TaTiMoS6 in P3m1
functional: rVV10
remark: without LO-TO splitting
highest phonon wavenumber at q = 0 (without LO–TO splitting): 417 cm⁻¹

PtAg3 in Pm-3m
functional: r2SCAN+SOC
E_form: 0.00 eV per atom

V3Ag2 in I4/mmm
functional: HSE06 hybrid DFT
density of states within about 0.2 eV of the Fermi energy: 0.499 states/eV per atom

VPdAl2 in P4/mmm
functional: r2SCAN meta-GGA
phonon resistivity ρph perpendicular to c at room temperature: 14.92 μΩ-cm
ρph(300 K) along c: 14.66 μΩ-cm
dimensionless electron–phonon coupling λel-ph: 0.225
electronic mean free path at room temperature: 8.486 nm

HfZn in Pm-3m
functional: r2SCAN meta-GGA
ρ: 11.49 g/cc
average nearest-neighbor distance: 2.840 angstrom
mean Hf–neighbor distance (12 nearest neighbors): 2.986 angstrom

Au, +3% uniaxial strain parallel to [001]
functional: HISS
theoretical band gap Eg: 0.00 eV
lab value: unstrained Au (Fm-3m): band gap 0 eV (a metal, no gap)

ZrAuAg2 in I4/mmm
functional: DFT (PBEsol)
remark: without LO-TO splitting
highest phonon wavenumber at q = 0 (without LO–TO splitting): 195 cm⁻¹

ordered BaSr0.5Ca0.5Sb in P-4m2
functional: r2SCAN-L
remark: doubtful: the average over energy may be far from the value at the Fermi level itself, and can even change the other way
density of states within about 0.2 eV of the Fermi energy: 1.642 states/eV per atom

CdAlSbSe in R3m
functional: TASK
theoretical band gap Eg: 1.63 eV

CdInGa4 in I-4m2
functional: HSE06 hybrid DFT
atomic volume: 21.3 A^3/atom

ordered CuScS0.5Te1.5 in C2, biaxial ε∥ = +0.5%, (100) plane
functional: HSE06 hybrid DFT
theoretical band gap Eg: 0.46 eV

Hf3SSe3Te2 in P3m1
functional: rVV10
remark: without LO-TO splitting
highest phonon wavenumber at q = 0 (without LO–TO splitting): 273 cm⁻¹

TiNiCuZn in F-43m
functional: PET-OMat-S (machine-learned potential)
atomic volume: 13.0 A^3/atom

BaMgAg2V2O8 in P-3, +1.5% uniaxial strain parallel to [1-100]
functional: HSE12s
remark: without LO-TO splitting
highest phonon wavenumber at q = 0 (without LO–TO splitting): 939 cm⁻¹

CaNi2Zn2 in I4/mmm
functional: DFT (PBEsol)
density of states within about 0.2 eV of the Fermi energy: 0.472 states/eV per atom
arithmetic mean of the Voigt and Reuss shear moduli: 32.03 GPa
Young's modulus (Voigt–Reuss–Hill average): 86.17 GPa
elastic modulus C11: 128.1 GPa
elastic modulus C12: 56.47 GPa
elastic modulus C13: 84.50 GPa

PdZnIn4 in P4/mmm
functional: DFT (PBEsol)
product of resistivity and electron mean free path along the c direction: 11.25 10⁻¹⁶ Ω m²

CuSn2 in Fm-3m
functional: HSE06 hybrid DFT
lowest ω_opt(Γ) (< 0 if imaginary): 106.8 cm⁻¹

ZrAuGa2 in P4/mmm
functional: HSE06 hybrid DFT
E_form: -0.58 eV per atom

BaAuGa2Al in I-4m2
functional: PET-MAD-S 1.6 (machine-learned potential)
remark: without LO-TO splitting
highest phonon wavenumber at q = 0 (without LO–TO splitting): 245 cm⁻¹

Ni3Ga in Pm-3m
functional: HSEsol
atomic volume: 10.9 A^3/atom

CdGaAsS in R3m, biaxial ε∥ = -1%, (0001) plane
functional: HSE06 hybrid DFT
theoretical band gap Eg: 1.46 eV

LaAuCdGe2 in I-4m2
functional: DFT (PBEsol)
atomic volume: 21.1 A^3/atom

W2SO5 in P4mm
functional: DFT (PBEsol)
remark: doubtful: the cell and its end members may not have kept one structure
formation energy referenced to the P4/nmm phases of WO3 and WS3: 36.07 meV/atom

Lu2Si2O7 in C2/m, at 12 GPa
functional: r2SCAN+rVV10
atomic volume: 11.6 A^3/atom
lab value: Lu2Si2O7 (C2/m) at ambient pressure: volume 12.51 Å³/atom (293 K, diffraction)

CaCdZn5Se7 in R3m
functional: r2SCAN meta-GGA
atomic volume: 25.0 A^3/atom

CsZnAs in P4/nmm
functional: optB88-vdW
E_form: -0.48 eV per atom

GaAl2As3 in Immm
functional: SCAN
theoretical band gap Eg: 0.00 eV

Mg6HfO8 in Fm-3m
functional: r2SCAN meta-GGA
theoretical minimum vertical band gap: 5.345 eV

TaPt2S3Te2Se in Cm
functional: HSE06+D3(BJ)
theoretical band gap Eg: 0.00 eV

CrAu5 in P4/mmm
functional: AM05
remark: not the ground state
net magnetization: 0.62 μB per atom

PdAuAgIn in Pmmm
functional: r2SCAN meta-GGA
dimensionless electron–phonon coupling λel-ph: 0.370
electronic mean free path at room temperature: 11.57 nm

ScHf3O2S2 in P3m1
functional: HSE12s
theoretical band gap Eg: 0.00 eV